First-principles data

rock-salt tantalum carbide / DFT (PBEsol) / volume 10.9 Å³/atom; vs experiment: volume 11.04 Å³/atom (diffraction)
zinc-blende BP (space group F-43m) / DFT (PBEsol) / volume 11.5 Å³/atom; vs experiment: volume 11.77 Å³/atom (diffraction)